Computed values

compound & symmetry & case & theory & remark & result & observed \\
\hline
WCo3 & #223 & - & r²SCAN & - & magnetic moment 0.73 μB per atom & - \\
MgCd2Hg2Te5 & Imm2 & +3% biaxial strain in the (001) plane & HSE & - & longest distance from Mg to its first shell of neighbours 2.819 Å; strain normal to the (001) plane -4.036 % & - \\
BiNi2GaO6 & #146 & under biaxial strain of -3.6% in the (11-20) plane & r2SCAN+rVV10 & - & calculated band gap 0.30 eV & - \\
Zr4Pt2NiPd & #6 & under biaxial strain of +0.8% in the (001) plane & r²SCAN & - & longest distance from Pt to its first shell of neighbours 2.947 Å; strain normal to the (001) plane -1.200 % & - \\
NiAs-type VS & - & under 10 GPa pressure & AM05 & - & density of states within about 0.2 eV of the Fermi level 0.642 states/eV per atom; mean Fermi velocity 4.138 10⁵ m/s & - \\
Sb4O2S2TeSe & P-1 & P-1 order with 100% unlike pairs & r2SCAN+D3(BJ) & - & electron effective mass 0.26 electron masses & - \\
Sc3TaCo4 & P4/mmm & -1% biaxial strain in the (001) plane & r²SCAN & - & strain normal to the (001) plane 1.208 % & - \\
InAl5As4P2 & #156 & - & GGA-PBEsol & - & shear modulus (Hill average) 37.43 GPa; Young's modulus (Hill average) 95.94 GPa; elastic constant C11 128.1 GPa; elastic constant C12 51.78 GPa; elastic constant C13 37.81 GPa & - \\
PtS & #131 & under biaxial strain of +0.75% in the (001) plane & r²SCAN & - & volume 18.8 Å³ per atom & unstrained PtS (P42/mmc): volume 18.36 Å³/atom (diffraction) \\
Cu4AgAl & #12 & - & GGA-PBEsol & without LO-TO splitting & highest zone-center phonon 300 cm⁻¹ & - \\
C5H10N10O2 & #2 & - & rVV10 & - & lowest optical phonon at the zone centre (negative if imaginary) 40.55 cm⁻¹ & - \\
C5H8O3S2 & #14 & - & HSE06+D3 & - & calculated smallest direct gap 4.229 eV & - \\
CsNa2SbSe4 & I-42m & +1.6% uniaxial strain along [100], other dimensions held & GGA-PBEsol & - & electron effective mass 0.74 electron masses & - \\
Ru5Pt2Si2Ge2 & #156 & under 15 GPa pressure & SCAN & - & density of states within about 0.4 eV of the Fermi level 0.658 states/eV per atom & - \\
Al4N3As & Cm & - & GGA-PBEsol & - & formation energy -0.88 eV per atom & - \\
TaMo8 & #139 & under biaxial strain of +0.5% in the (100) plane & SevenNet-0 (machine-learned potential) & - & volume 16.2 Å³ per atom & - \\